crystal, space group, case, theory, remark, result, experiment
CuPt-ordered In2PAs, -, under uniaxial strain of -0.5% in the [0001] direction, DFT (PBEsol), -, "energy relative to the unstrained cell 0.199 meV/atom; uniaxial stress, positive in tension -0.469 GPa", -
ZrTiSnTe6, -, 2D sheet, hybrid DFT (HSE06), -, calculated band gap 0.00 eV, -
rhombohedral Co3NiGe4, "R3, #146", (0001) plane strained biaxially by +1.6%, DFT (LDA), "doubtful: the k-mesh, or the interpolation on it, may be too coarse", density of states within about 0.2 eV of the Fermi level 0.428 states/eV per atom, -
rhombohedral Ge2SSe, "R-3m, #166", -, MS2, doubtful: it includes the strain energy of another functional's geometry, energy of formation -0.18 eV/atom, -
thortveitite-type dimanganese diphosphate, "C2/m, #12", -, hybrid DFT (HSE06), -, net moment 0.91 μB/atom, -
monoclinic PtPd3Ge2Si2, "Pm, #6", strained +6.75% in shear between [010] and [001], DFT (r2SCAN), -, density of states within about 0.2 eV of the Fermi level 0.258 states/eV per atom; energy relative to the unstrained cell 16.73 meV/atom; shear stress 4.991 GPa, -
tetragonal MgZn4S5, "I-4m2, #119", -, DFT (PBE), -, energy of formation -0.92 eV/atom, -
monoclinic ReMoO5, "Cc, #9", "(100) in-plane biaxial strain of +2%, no out-of-plane cell relaxation", MACE-MPA-0 (machine-learned potential), -, "energy relative to the unstrained cell 7.889 meV/atom; mean in-plane stress, positive in tension 4.870 GPa", -
GeBiSbSe4, I-4m2, -, DFT (LDA), -, density 6.621 g/cm³; mean distance to the nearest neighbour 2.781 Å; lattice constant a 5.675 Å; lattice constant c 11.21 Å; mean distance from the Se site to its first shell of neighbours 2.829 Å, -
cubic Bi2RuAlO6, "Fm-3m, #225", -, DFT (PBEsol), -, energy of formation -1.47 eV/atom, -
rhombohedral ScAl3O6, "R-3, #148", at the lattice parameters of GaAl3O6, HSE03, -, calculated band gap 7.08 eV, -
tetragonal RbCs3BrICl2, "P4/mmm, #123", -, DFT (PBEsol), -, energy of formation -1.87 eV/atom, -
tetragonal MnCo, "P4/mmm, #123", -, DFT (PBE), doubtful: it includes the strain energy of another functional's geometry, energy of formation 0.02 eV/atom, -
monoclinic MoSeTe, "Pm, #6", (001) plane strained biaxially by +0.8%, rev-vdW-DF2, -, calculated smallest direct gap 0.827 eV, -
hexagonal Li6FePb2, "P-62m, #189", -, DFT (PBE), -, net moment 0.27 μB/atom, -
Rb4SrNi3F12, R-3m, -, PBE+U, -, volume 17.2 Å³/atom, -
monoclinic Si8C3Ge5, "Cm, #8", -, DFT (PBEsol), -, shortest distance from C to its first shell of neighbours 1.874 Å; longest distance from C to its first shell of neighbours 2.063 Å, -
monoclinic MoTiSe3Te, "P21/m, #11", -, DFT (LDA), -, volume 21.0 Å³/atom, -
CoRuGeSi, Pmn21, -, DFT (r2SCAN), doubtful, volume 13.3 Å³/atom, -
monoclinic FeCo2NiB2, "Cm, #8", strained +3.6% in shear between [010] and [100], RPBE, -, net moment 0.65 μB/atom, -
trigonal ZrSnTe4, "P-3m1, #164", -, r2SCAN+D3(BJ), -, density of states within about 0.2 eV of the Fermi level 0.249 states/eV per atom, -
cubic In3GaAs4, "P-43m, #215", under uniaxial strain of +1.6% in the [111] direction, DFT (PBE), -, energy relative to the unstrained cell 1.673 meV/atom, -
monoclinic SnGe5Se2Te4, "Cm, #8", "+2% [001] uniaxial strain, lateral dimensions fixed", DFT (PBE), doubtful, mean electron mass 0.16 m_e, -
orthorhombic In2YAlN4, "Ama2, #40", -, DFT (LDA), -, calculated band gap 0.77 eV, -
orthorhombic BaSrBi, "Imm2, #44", (100) plane strained biaxially by -3.6%, DFT (PBE), -, volume 41.1 Å³/atom, -
tetragonal In5P3As2, "I-4m2, #119", -, hybrid DFT (HSE06), -, calculated band gap 1.01 eV, "In5P3As2 (alloy, F-43m): band gap = 0.93 eV (film, 4 K, photoluminescence)"
cubic perovskite lead(II) zirconate, -, -, MS2, -, energy of formation -2.48 eV/atom, -
tetragonal Li2PtH4, "I4/mmm, #139", -, DFT (PBE), -, calculated band gap 1.74 eV, -
Heusler MnNi2Ge, Fm-3m, -, DFT (LDA), -, volume 11.3 Å³/atom, -
triclinic MoRe2Se4, "P1, #1", -, DFT (r2SCAN), -, calculated band gap 1.24 eV, -
trigonal Cd6Te5Se, "P31m, #157", (0001) plane strained biaxially by +0.8%, PBE+D3, -, hole mass (harmonic mean over directions) 0.144 m_e, -
monoclinic Fe2BSb, "P21, #4", -, SevenNet-l3i5 (machine-learned potential), -, volume 14.0 Å³/atom, -